DFT results

G0W0@r²SCAN, with spin-orbit coupling where it matters, averaged at 300 K, over all directions gives Zn2Si2AsP3 (C2) a mean electron mass by G0W0 of 0.385 mₑ.
r2SCAN predicts that InVTiC (P-3m1, trigonal) (remark: the magnetic order is undecided) has a net magnetic moment of 0.07 μB/atom.
r2SCAN predicts that the (112) surface of Hf2Ni2Rh4B (I4/mmm) has a work function of 4.13 eV.
PBEsol, with HSE06's band energies predicts that chalcopyrite ZnSiP2 (I-42d, tetragonal) has an acoustic phonons' share of the holes' resistance, to the nearest 5% of 10 %, a momentum relaxation time of holes of 110 fs, a hole mobility along c, where the crystal is tetragonal, trigonal or hexagonal of 440 cm²/(V s), a hole mobility from full matrix elements, along the best axis of 440 cm²/(V s), a size of the Seebeck coefficient with 10¹⁸ holes per cm³, by that model of 370 μV/K and a holes' density-of-states mass on HSE06's bands of 0.50 mₑ.
r2SCAN predicts that ZrTiInN (P63mc) has a bulk modulus of 146 GPa.
r2SCAN gives Cu4Tm3Ge4 (Immm, orthorhombic) a product of λ and the phonons' mean square energy in r2SCAN of 47 meV² and a logarithmic mean energy of the phonons that couple in r2SCAN of 13.3 meV.
r2SCAN gives MnLaPN (P4/nmm, tetragonal) a shear modulus of 96 GPa and a Young's modulus of 241 GPa.
r²SCAN with the coupling to phonons predicts that Ni4Sc3As4 (Immm, orthorhombic) has a Sommerfeld coefficient γ in r2SCAN, with any correction for spin-orbit coupling of 11.03 mJ/(mol K²).
HSE06 gives AsSeS (C2/m, monoclinic) a calculated least direct gap of 1.05 eV.
r2SCAN gives Nb5Ge3B (P63/mcm, hexagonal) a shear modulus of 120 GPa and a Young's modulus of 299 GPa.
HSE06 with spin-orbit coupling where it matters, at 300 K gives Al3GaN4 (Pmn21, orthorhombic) a density-of-states mass of the holes in HSE06 of 1.63 mₑ.
Boltzmann equation in the hybrid HSE06 predicts that stannite ZnCu2SiTe4 (I-42m, tetragonal) (temperature: 300) has a mean lattice thermal conductivity at 300 K by the Boltzmann equation in HSE06 of 7.20 W/(m K), a lattice thermal conductivity in its worst direction at 300 K by the Boltzmann equation in HSE06 of 6.10 W/(m K), a ratio of the best direction's lattice thermal conductivity to the worst's at 300 K by the Boltzmann equation in HSE06 of 1.27 and a mean width of the phonons, as a share of their frequency, at 300 K by the Boltzmann equation in HSE06 of 1.09 %.
phonons alone in PBEsol, at 300 K predicts that AlTc (P4/nmm, tetragonal) has a mean free path of electrons at 300 K of 29.4 nm.
an optimally tuned hybrid with spin-orbit coupling gives Mg4Bi2O9 (P-3c1, trigonal) a calculated band gap of 3.46 eV.
r2SCAN gives Nb2SbS2 (P21/m, monoclinic) a spin polarisation of the current, negative for the minority spin of 0.00 %, a lowest plasma frequency of any direction of 0.93 eV, a highest plasma frequency of any direction of 3.55 eV, a resistivity times mean free path of 35.1 10⁻¹⁶ Ω m², a resistivity times mean free path, along the best axis of 15.6 10⁻¹⁶ Ω m² and a resistivity times mean free path, along the worst axis of 223.9 10⁻¹⁶ Ω m².
r2SCAN predicts that Co6Si2B (P-62m) has a lowest plasma frequency of any direction of 0.81 eV, a highest plasma frequency of any direction of 3.58 eV, a plasma frequency along a of 0.81 eV, a plasma frequency along b of 0.81 eV, a plasma frequency along c of 3.58 eV and a root-mean-square Fermi velocity of 1.91 10⁵ m/s.
r²SCAN+rVV10 gives DyCsS2 (P63/mmc, hexagonal) (remark: 4f moments left out) a net magnetic moment of 0.00 μB/atom.
r²SCAN+U predicts that schafarzikite (FeSb2O4) has a largest atomic moment of 3.47 μB, a magnetisation of 0.00 T and a lead of parallel spins over the best other order of -16 meV per magnetic atom. In experiments on it, the ordered moment is 3.8 μB (for Fe, 4.2 K, neutron powder diffraction).
PBEsol predicts that Tl4K3Te4 (Immm, orthorhombic) has a bulk modulus of 22 GPa.
HSE06 predicts that Mo2SiO8 (P2/c, monoclinic) has a formation energy of -1.97 eV/atom.
r²SCAN+rVV10 gives Bi2SbSe4 (C2/m, monoclinic) a bulk modulus of 41 GPa.
r2SCAN gives SrAg4Si2 (Cmmm) a bulk modulus of 82 GPa.
HSE06 predicts that SrTi(BO3)2 (R-3) has a calculated least direct gap of 4.96 eV.
r²SCAN+rVV10 predicts that the (102) surface of Cd4TeS3 (I-42m) has an ionization energy of 5.99 eV.